First-principles data

formula & symmetry & case & method & remark & result & experimental value \\
\hline
orthorhombic strontium tin oxide & #62 & H interstitial & r2SCAN, against HSE06's band edges & - & defect formation energy of the +1 hydrogen interstitial at the valence band edge with respect to gaseous H2 -1.60 eV & - \\
NbNi8 & I4/mmm & - & GGA-PBEsol & the magnetic order is undecided & net magnetic moment μ 0.1 μB per atom & - \\
LaTh2ON3 & #166 & - & r2SCAN+rVV10 & - & volumetric mass density 9.25 g/cm3; decomposition energy (negative if stable) 10 meV atom⁻¹; cohesive energy per atom 7.19 eV per atom & - \\
ZrMoC2 & #194 & (10-11) surface plane & r²SCAN & - & surface formation energy 2.9 J m-2 & - \\
Na2Hf5Sn2B8 & #164 & - & r²SCAN & - & ΔEf -0.8 eV per atom & - \\
V2FePd3 & P4/mmm & - & r²SCAN & - & ΔEf -0.1 eV per atom & - \\
PbGd15O24 & #148 & - & r²SCAN & the magnetic order is undecided & net magnetic moment μ 0.0 μB per atom & - \\
HfZr3Sn4O12 & #7 & - & r²SCAN & - & decomposition energy (negative if stable) 31 meV atom⁻¹ & - \\
Ba4Ir6O19 & #197 & - & r²SCAN & - & bulk elastic modulus 122 GPa & - \\
MnRhAl2 & #139 & - & r²SCAN & - & maximum atomic magnetic moment μ_max 3.37 Bohr magnetons; volume magnetization μ0M 0.00 T; absolute spin polarisation at the Fermi level 0.00 %; energy by which FM order is favored over the best competing order -121 meV per magnetic atom & - \\
tetradymite (Bi2Te2S) & R-3m & - & r2SCAN+rVV10 & - & volumetric mass density 7.33 g/cm3; decomposition energy (negative if stable) -11 meV atom⁻¹; cohesive energy per atom 2.98 eV per atom & density = 7.3 g/cm³ (tetradymite, natural mineral) \\
Cu2HgGeTeSe3 & #8 & H interstitial & the study of a defect in HSE06 (with r2SCAN+rVV10's lattice and size correction) & - & HSE06 ΔE_form(H_i, q = +1) at the top of the valence band with the chemical potential taken from H2 gas 1.17 eV & - \\
CsNi27Sn9Te18 & #187 & - & r2SCAN+rVV10 & - & volumetric mass density 6.38 g/cm3; decomposition energy (negative if stable) 124 meV atom⁻¹; cohesive energy per atom 3.97 eV per atom; N(EF) 0.58 per eV per atom & - \\
MnGaN2 & P-4m2 & - & r²SCAN & - & ΔEf -0.4 eV per atom & - \\
BaCrO4 & I41/a & - & r²SCAN & - & volumetric mass density 4.48 g/cm3; decomposition energy (negative if stable) 27 meV atom⁻¹; cohesive energy per atom 5.37 eV per atom & BaCrO4 (Pnma): density = 4.5 g/cm³ (288 K, printed as specific gravity) \\
CaZnPbAs2 & #166 & - & HSE & - & calculated direct band gap 0.39 eV & - \\
LuSeI & #59 & - & HSE & - & calculated direct band gap 3.20 eV; volumetric mass density 5.49 g/cm3; decomposition energy (negative if stable) -15 meV atom⁻¹ & - \\
CaLaGaHfO6 & Pc & - & r2SCAN+U, scaled to measurement & - & Eem(Mn²⁺) from r²SCAN+U 2.13 eV & - \\
zinc monoselenide (ZnSe) & #164 & - & r2SCAN+rVV10 & - & cell volume per atom 33 Å³/atom & ZnSe (F-43m): volume = 22.55 Å³/atom (diffraction) \\
NbPt6V3Te3Se9S8 & #143 & - & r²SCAN & - & ΔEf -0.7 eV per atom & - \\
Sb3AsS4Br4 & #1 & - & the study of doping limits (r2SCAN+rVV10, against HSE06's band edges) & - & n-type doping limit below the CBM 0.90 eV & - \\
CdSeS & #31 & - & G0W0 with spin-orbit coupling & - & calculated bandgap energy 1.4 eV & - \\
potassium metagallate (KGaO2) & #61 & - & DD-r2SCANH with spin-orbit coupling & - & calculated bandgap energy 6.9 eV & - \\
tripotassium orthovanadate (K3VO4) & #62 & - & derived from the study of a defect (r2SCAN, against HSE06's band edges), and from the study of self-trapping (r2SCAN, with the carrier's self-interaction removed) & - & reaction energy for replacement of a hole by a proton -1.38 eV & - \\
C14 zirconium dialuminide & #194 & slab: large & r²SCAN & - & H adsorption energy (r2SCAN) -0.81 eV; N adsorption energy (r2SCAN) -2.11 eV; r2SCAN adsorption energy of H relative to that of N 1.30 eV & - \\
NaReO3 & #11 & - & r²SCAN & - & net magnetic moment μ 0.0 μB per atom & - \\
Ni2FeSbO6 & #146 & - & HSE & - & calculated bandgap energy 3.4 eV & - \\
Li2TlCa4InO8 & #3 & (20-1) surface plane & band alignment in G0W0 (on r2SCAN's bands) & a learned potential puts a cut that couldn't be used 0.39 J/m² lower & G0W0 ionization potential 6.51 eV; electron affinity χ at the G_0W_0 level 2.74 eV; hole barrier height Φh from rutile-phase TiO2 (G0W0) -1.66 eV; lower of the G0W0 electron and hole injection barriers from rutile TiO2 -1.66 eV; ΔEc relative to rutile TiO2 (G₀W₀, lowest-energy surface) 2.05 eV & - \\
V2Mo4O17 & #2 & - & HSE & - & calculated bandgap energy 2.3 eV & - \\
YMoS3 & #162 & - & r²SCAN & - & net magnetic moment μ 0.0 μB per atom & - \\
perovskite scandium chromite & - & - & r²SCAN & - & volumetric mass density 4.85 g/cm3; decomposition energy (negative if stable) 23 meV atom⁻¹; cohesive energy per atom 6.32 eV per atom & - \\
bismuth disulfide (BiS2) & #12 & - & r2SCAN+rVV10 & - & ΔEf -0.3 eV per atom & - \\